DFT results

rhombohedral PdCo (R3̄m, rhombohedral) by DFT-LDA -> near-Fermi-level density of states (DOS, window half-width ≈ 0.2 eV) 1.101 states/eV per atom, average electron speed at the Fermi level 3.143 10⁵ m/s, DOS spin polarization near E_F -61.02 %, maximum local spin moment 1.803 Bohr magnetons; vs expt.: Co0.5Pd0.5 (alloy, Fm-3m): ordered moment 1.97 μB (for Co, magnetic diffuse neutron scattering)